Calculated properties

| crystal | space group | experimental value | functional | band gap by HSE06 [eV] |
|---|---|---|---|---|
| rhombohedral CrCl3 | R-3 | optical gap 1.76 eV (single crystal, low-temperature absorbance) | DFT-HSE06 | 3.90 |